DFT results

[r²SCAN+D3(BJ)-ATM] monoclinic CuSF in No. 12: formation energy = -0.81 eV per atom
[MACE-MPA-0 (machine-learned potential)] monoclinic Zr8MnNi in No. 12, 1/1 superlattice: formation energy = -0.08 eV per atom
[MACE-MPA-0 (machine-learned potential)] Y4CdAuZn2 in Pmm2, 1 + 1 superlattice: formation energy = -0.48 eV per atom
[PBEsol] cubic K2FeRuO6 in No. 225, 1/1 superlattice (remark: doubtful): formation energy = -1.27 eV per atom
[optB88-vdW] rhombohedral Au2NiRhO4 in No. 166, 1/1 superlattice (remark: doubtful: it includes the strain energy of another functional's geometry): formation energy = -0.72 eV per atom
[PBEsol] tetragonal Pt2AgIn in No. 123: formation energy = -0.24 eV per atom
[RPA@r²SCAN] cubic Pd3In in No. 221: formation energy = -0.50 eV per atom; vs experiment: Pd3In (I4/mmm): formation enthalpy -212.6 kJ/mol (powder, 320 K, liquid-tin solution calorimetry)
[RPA@r²SCAN] rhombohedral Zr2InN in No. 166: formation energy = -1.13 eV per atom
[r²SCAN+rVV10] orthorhombic tungsten tetraboride in No. 71 (remark: doubtful: it includes the strain energy of another functional's geometry): formation energy = -0.13 eV per atom
[r2SCAN] WPtCu in P4/nmm: formation energy = -0.15 eV per atom
[PBEsol] tetragonal germanium disulphide in No. 122: formation energy = -0.34 eV per atom; vs experiment: GeS2 (phase not stated): formation enthalpy -125.4 kJ/mol (298 K)
[PBEsol] monoclinic LaScZr2P4 in No. 10, 1/1 superlattice: formation energy = -1.47 eV per atom
[MACE-MPA-0 (machine-learned potential)] trigonal Li2TaNbO4 in No. 164, 2/2 superlattice: formation energy = -2.42 eV per atom
[r2SCAN] monoclinic Mg2SiAl2 in No. 10: formation energy = 0.09 eV per atom
[PBEsol] tetragonal RbAgC2 in No. 131: formation energy = 0.45 eV per atom
[r2SCAN] tetragonal MoNi3Pd4 in No. 115: formation energy = 0.06 eV per atom
[PBEsol] orthorhombic BaPdAgBiSb in No. 28, 2/2 superlattice: formation energy = -0.64 eV per atom
[rev-vdW-DF2] hexagonal ScHBr2 in No. 194: formation energy = -1.56 eV per atom
[vdW-DF-cx] tetragonal SrMg2SnGe in No. 107, 1/1 superlattice (remark: doubtful: it includes the strain energy of another functional's geometry): formation energy = -0.52 eV per atom
[HSE06] cubic WFeCo4 in No. 216 (remark: doubtful: it includes the strain energy of another functional's geometry): formation energy = 0.23 eV per atom
[SevenNet-l3i5 (machine-learned potential)] purple plague (AuAl2) in Fm-3m: formation energy = -0.44 eV per atom; vs experiment: formation enthalpy -30.2 kcal/mol, or -0.437 eV/atom (298 K)
[PBEsol] orthorhombic HfTaW2Si2 in No. 42: formation energy = -0.42 eV per atom
[MACE-MPA-0 (machine-learned potential)] orthorhombic IrPtSi2 in No. 26, 1/1 superlattice: formation energy = -0.72 eV per atom
[r2SCAN] epsilon-triiron carbide (remark: doubtful): formation energy = 0.13 eV per atom; vs experiment: Fe3C (Pnma): formation enthalpy 21 kJ/mol (298 K)
[TM] tetragonal Ba2Au3Al4As in No. 115 (remark: doubtful: it includes the strain energy of another functional's geometry): formation energy = -0.51 eV per atom
[PET-OMAD-S (machine-learned potential)] tetragonal Ba2MgCu3Sb4 in No. 115: formation energy = -0.55 eV per atom
[r2SCAN] orthorhombic HfTiNb4 in No. 38, 1/1 superlattice: formation energy = 0.07 eV per atom
[MACE-MPA-0 (machine-learned potential)] hexagonal BaNiS3 in No. 194: formation energy = -0.92 eV per atom
[r2SCAN] tetragonal Mo4Fe in No. 87 (remark: doubtful: it includes the strain energy of another functional's geometry): formation energy = 0.14 eV per atom
[r2SCAN] tetragonal aluminium monoselenide in No. 139: formation energy = -0.62 eV per atom
[PET-MAD-S 1.6 (machine-learned potential)] tetragonal ScSeF in No. 129: formation energy = -2.85 eV per atom
[PET-OMAD-S (machine-learned potential)] CdHgP4 in F222: formation energy = -0.04 eV per atom